Computed values

ZrWMo (031) surface [Imma] by r2SCAN meta-GGA -> work function φ 3.8 eV
ScFeCo2 [R-3m] by r2SCAN meta-GGA -> E$_{f}$ -0.2 eV/atom
Ba$_{5}$Sb$_{2}$O$_{2}$ [P4/mmm] by r2SCAN meta-GGA -> m*$_{DOS}$,e 0.31 m_e, hole density-of-states effective mass 0.60 m_e, smallest splitting between the lowest and next conduction bands near the conduction band minimum 0.55 eV, electron effective mass in the lightest direction 0.18 m_e, maximum directional electron effective mass 0.48 m_e, energy separation between the CBM and the opposite-spin conduction band edge 0.00 eV
ZnBeTe$_{2}$ [P$\bar{4}$m2] by r2SCAN+rVV10 -> density 5.41 g/cc, ΔE vs. competing phases 18 meV per atom, crystal binding energy relative to isolated atoms 3.11 eV/atom
Mn$_{2}$TiO$_{6}$ [P$\bar{3}$1m] by HSE06 hybrid DFT -> calculated smallest direct band-gap energy E$_{g}$,dir 3.04 eV
HgGeTe [P3m1] by r2SCAN+rVV10 -> density 8.21 g/cc, ΔE vs. competing phases 131 meV per atom, crystal binding energy relative to isolated atoms 2.41 eV/atom, density of states at the Fermi energy 0.21 per eV per atom
CaPdCu (101) surface [Pnma] by r2SCAN meta-GGA -> surface energy σ 0.9 J m-2
ScSnO [P4/nmm] by r2SCAN meta-GGA -> shear modulus 34 GPa, elastic modulus 91 GPa
Mg4CoIn7Sn4As16 [I-4] by r2SCAN+rVV10 -> magnetic moment per atom 0.1 Bohr magnetons per atom
Th$_{3}$Ni [Cmcm] by r2SCAN+rVV10 -> bulk modulus 71 GPa
CuIn$_{3}$P$_{2}$S$_{2}$ (001) surface [P$\bar{4}$m2] by r2SCAN+rVV10 -> surface energy σ 0.4 J m-2
TbNiAs [P-6m2], (10-11) surface by RPBE -> RPBE-calculated hydrogen adsorption energy ΔE_H* -0.92 eV, RPBE E$_{ad}$(CH$_{3}$) 0.03 eV, difference in adsorption energy (H minus CH$_{3}$) calculated with the RPBE functional -0.95 eV
TbPdGa$_{2}$ [Cmcm] by r2SCAN meta-GGA -> density 9.16 g/cc, ΔE vs. competing phases -19 meV per atom, density of states at the Fermi energy 0.40 per eV per atom
SrAg$_{2}$Si$_{2}$ [I4/mmm] by r2SCAN meta-GGA -> magnetic moment per atom 0.0 Bohr magnetons per atom
Ni3IrGe2 [Pmc21] by r2SCAN meta-GGA -> shear modulus 59 GPa, elastic modulus 161 GPa
V$_{12}$RhGe$_{3}$ [Pmmm] by r2SCAN meta-GGA -> density 7.29 g/cc, ΔE vs. competing phases 5 meV per atom, crystal binding energy relative to isolated atoms 4.95 eV/atom, density of states at the Fermi energy 0.99 per eV per atom
Lu$_{3}$Pd$_{4}$ (10$\bar{1}$0) surface [R$\bar{3}$] by r2SCAN+rVV10 -> surface energy σ 1.6 J m-2
Ti$_{4}$VGe$_{3}$ (0001) surface [P$\bar{3}$1m] by r2SCAN meta-GGA -> work function φ 3.4 eV
In$_{2}$Te [P$\bar{3}$m1], pH: 7 by a Pourbaix diagram (r2SCAN+rVV10, with tabulated energies of ions and oxides) -> Pourbaix decomposition energy at pH 7 and 0 V 0.28 eV/atom, fraction of non-O, non-H atoms dissolved or released as gas at pH 7 and 0 V 0.00 %, PBR based on oxygen-containing solid products (pH 7, 0 V) 0.9
Ga$_{16}$Al$_{16}$As$_{31}$P (100) surface [Fmm2] by r2SCAN meta-GGA -> surface energy σ 0.8 J m-2
Ga7AlBi8 [F-43m] by DFT (PBEsol) -> average volume per atom 32 A^3/atom
LaSnO [P4/nmm] by r2SCAN+rVV10 -> bulk modulus 75 GPa
PbPt$_{7}$(SO$_{4}$)$_{8}$ [P$\bar{1}$] by DD-r2SCANH with spin-orbit coupling -> calculated VBM–CBM gap 4.5 eV
CaLa2SnN [P4/mmm], (110) surface by r2SCAN+rVV10 -> surface energy σ 1.0 J m-2